{"formula": "Rh3NiAl4", "sg": "P4/mmm", "xc": "r²SCAN+rVV10", "density of states within about 0.4 eV of the Fermi energy [states/eV per atom]": 0.342}
{"formula": "Sr2CdAl7", "sg": "P-4m2", "xc": "SevenNet-0 (machine-learned potential)", "atomic volume [A^3/atom]": 23.0}
{"formula": "Ca2Pt4AuSn3", "sg": "P-4m2", "case": "neutral vacant platinum site (Va_Pt) (site 1 of 3), pure-element reservoirs, 30-atom supercell", "xc": "WC", "remark": "doubtful: it includes the strain energy of another functional's geometry", "E_form [eV]": 1.22}
{"formula": "Ba2GeBi2", "sg": "C2/m", "case": "calcium dopant on a barium site (Ca_Ba) (10-fold site), 1 out of 12", "xc": "PBEsol", "ΔE_sub [eV]": 0.72}
{"formula": "MnPd5Bi", "sg": "P4/mmm", "case": "neutral manganese-on-bismuth antisite (Mn_Bi), pure-element reservoirs, 28-atom supercell", "xc": "PET-OMat-S (machine-learned potential)", "E_form [eV]": 1.22}
{"formula": "ScSe", "sg": "Cmcm", "xc": "PET-MAD-S 1.6 (machine-learned potential)", "atomic volume [A^3/atom]": 20.3, "expt.": "ScSe (Fm-3m): volume 20.09 Å³/atom (diffraction)"}
{"formula": "Cu2HgSiSe2Te2", "sg": "Fmm2", "case": "neutral mercury-on-silicon antisite (Hg_Si), pure-element reservoirs, 32-atom supercell", "xc": "MS0", "remark": "doubtful: it includes the strain energy of another functional's geometry", "E_form [eV]": 0.54}
{"formula": "Co5PdNi6", "sg": "Cmmm", "case": "(010) surface, 15.7 Å film", "xc": "r2SCAN", "average nearest-neighbor distance [Å]": 2.439, "z_max − z_min of the slab's atomic positions [Å]": 14.18, "minimum distance between any two atoms [Å]": 2.328}
{"formula": "LuBiO4", "sg": "P2/c", "case": "(001) slab, film thickness 10.8 Å", "xc": "PET-MAD-S 1.6 (machine-learned potential)", "remark": "doubtful", "surface formation energy [J/m2]": 1.21}
{"formula": "CaZn", "sg": "Cmcm", "case": "neutral interstitial hydrogen (H_i), 24-atom host supercell, Ca-rich regime", "xc": "r²SCAN+D4", "E_form [eV]": -0.46}
{"formula": "Ca2CoWO6", "sg": "Fm-3m", "xc": "HSE03", "remark": "doubtful: the run may have ended in a false, metastable or unconverged electronic or spin state", "net magnetization [μB per atom]": 0.10}
{"formula": "SrLaIr", "sg": "P2_1/m", "xc": "vdW-DF-C09", "density of states within about 0.4 eV of the Fermi energy [states/eV per atom]": 0.559}